Calculated properties

TiV₃Co₈Sn₄ intermetallic in Pm3̄m; MACE-MPA-0 (machine-learned potential); Hill-averaged shear modulus G_H 26.82 GPa; Young's modulus (Voigt–Reuss–Hill average) 76.62 GPa; maximum zone-centre vibrational frequency of the computational cell 241.8 cm-1; ΔE_mix vs. Fm3̄m VCo₂Sn and Fm3̄m TiCo₂Sn 0.593 meV per atom; Poisson's ratio (Hill) 0.428
In₄TeSeS₂ in P3m1, neutral Te vacancy, under -1.5% of biaxial strain in the (0001) plane (on the ordered crystal's own axes), 32-atom cell, from the pure elements; PBE+D4 (remark: doubtful: it includes the strain energy of another functional's geometry); defect formation enthalpy ΔH_f 1.03 eV
ordered LiCl₀.₆Br₀.₄ in R3̄m; PBE (remark: doubtful: it includes the strain energy of another functional's geometry); formation energy from the elements -1.76 eV atom⁻¹
Au2SO4 in Fddd; r2SCAN+rVV10 (remark: doubtful: it includes the strain energy of another functional's geometry); formation energy from the elements -0.69 eV atom⁻¹
VMoN2 in P-6m2, (11-20) surface, 4.2 Å film; LDA (remark: doubtful: it includes the strain energy of another functional's geometry); E_surf 2.88 J m-2
RbAuI₃ (rubidium gold iodide) in C2/m; r²SCAN; calculated minimum direct band gap 0.932 eV
niobium arsenide(100) surface in I4₁md, 6.9 Å film; HSE06; calculated bandgap 0.00 eV; vs observed: bulk NbAs (I41md): band gap = 0 eV (metallic, no gap)
ordered Ga₀.₈Al₀.₂Sb(112̄0) surface in R3m, 8.7 Å film; r2SCAN+D4; VBM depth below vacuum 4.77 eV
palladium diphosphide(100) surface in C2/c, 11.8 Å film; PBEsol (remark: doubtful: it includes the strain energy of another functional's geometry); E_surf 1.06 J m-2
B2 cesium chloride(110) surface, 5.6 Å film; r²SCAN; E_surf 0.18 J m-2
niobium carbide, (001) thin film, about 11 Å thick, with Sc for the outermost Nb; PBE; density of states within about 0.2 eV of the Fermi energy 0.358 states/eV per atom
SrCaTe2 in P4/mmm, (110) surface, 12.9 Å film; LAK; calculated bandgap 2.35 eV